compound & symmetry & case & method & remark & highest zone-center phonon frequency [cm-1] & expt. \\
\hline
rhombohedral Al$_{2}$NP & R3m & -0.8% axial strain in the [1$\bar{1}$00] direction & r2SCAN meta-GGA & without LO-TO splitting & 657 & - \\
SnGe3 & P-4m2 & - & GFN1-xTB (tight binding) & without LO-TO splitting & 230 & - \\
tetragonal LaC$_{2}$ & I4/mmm & constrained to the YC$_{2}$ lattice & DFT (PBEsol) & without LO-TO splitting & 1747 & - \\
orthorhombic TaNbN$_{2}$ & Pmm2 & - & DFT (PBEsol) & without LO-TO splitting & 588 & - \\
rhombohedral InGaO$_{3}$ & R3c & +4.5% axial strain in the [0001] direction & DFT (PBEsol) & without LO-TO splitting & 612 & - \\
Ir2Si & P63/mmc & - & r2SCAN meta-GGA & without LO-TO splitting & 360 & - \\
tetragonal GeYInSe$_{4}$ & I$\bar{4}$m2 & - & MACE-MPA-0 (machine-learned potential) & without LO-TO splitting & 179 & - \\
orthorhombic RbLiTa$_{2}$O$_{6}$ & Pmm2 & - & DFT (PBEsol) & without LO-TO splitting & 843 & - \\
rhombohedral InGaAsSb & R3m & - & DFT (PBE) & without LO-TO splitting & 228 & - \\
γ-TiAl & - & (100)-plane biaxial strain: +2.4%, cell clamped out of plane & DFT (PBEsol) & without LO-TO splitting & 277 & - \\
rhombohedral LiBiBr$_{6}$ & R$\bar{3}$ & - & PET-MAD-S 1.6 (machine-learned potential) & without LO-TO splitting & 208 & - \\
monoclinic CdHgZn$_{2}$S$_{4}$ & Cm & - & Stillinger-Weber (force field) & without LO-TO splitting & 448 & - \\
rhombohedral Si$_{7}$C$_{3}$ & R3m & - & BLYP & without LO-TO splitting & 738 & - \\
TlInClBr & P4mm & - & PET-OMat-S (machine-learned potential) & without LO-TO splitting & 126 & - \\
wurtzite AlSb & P63mc & - & revPBE & without LO-TO splitting & 308 & AlSb (F-43m): highest zone-centre phonon 319 cm⁻¹ (infrared reststrahlen reflectivity) \\
orthorhombic Ti$_{2}$SiGe & Pmmm & - & DFT (PBE) & without LO-TO splitting & 354 & - \\
tetragonal Pd$_{2}$Pt$_{3}$ & I4/mmm & - & EAM (force field) & without LO-TO splitting & 193 & - \\
tetragonal WO$_{3}$ & P4/ncc & - & r2SCAN meta-GGA & without LO-TO splitting & 1078 & - \\
trigonal BaSr$_{2}$MgSi$_{2}$O$_{8}$ & P$\bar{3}$m1 & - & r2SCAN meta-GGA & without LO-TO splitting & 1013 & - \\
TiZr2TaSe8 & C2/m & - & GFN1-xTB (tight binding) & doubtful: it relaxed to a cell whose proportions differ from the given one's by over 8%; without LO-TO splitting & 257 & - \\
tetragonal BiCuSeO & P4/nmm & under an applied pressure of 7.5 GPa & DFT (PBEsol) & without LO-TO splitting & 448 & - \\
cubic Ba$_{2}$YNbO$_{6}$ & Fm$\bar{3}$m & shear strain of +5.4% between the [110] and [001] directions & DFT (PBEsol) & doubtful; without LO-TO splitting & 804 & unstrained Ba2YNbO6 (Fm-3m): highest zone-centre phonon 806 cm⁻¹ (powder, Raman) \\
hexagonal InSb & P6$_{3}$mc & constrained to the GaSb lattice & r2SCAN meta-GGA & without LO-TO splitting & 227 & unstrained InSb (zincblende, F-43m): highest zone-centre phonon 179.6 cm⁻¹ (300 K, polarized micro-Raman) \\
ZnSnO3 & R32 & - & PBE+D3(BJ) & without LO-TO splitting & 606 & - \\